Computed values

When MoO3 [Pbcm] is calculated with r²SCAN (remark: doubtful: two programs disagree under PBEsol), the formation energy from the elements is -2.06 eV/atom. Experimentally, MoO3 (Pnma) has a formation enthalpy of -745.3 kJ/mol, or -1.931 eV/atom (298 K, Kubaschewski thermochemical tables).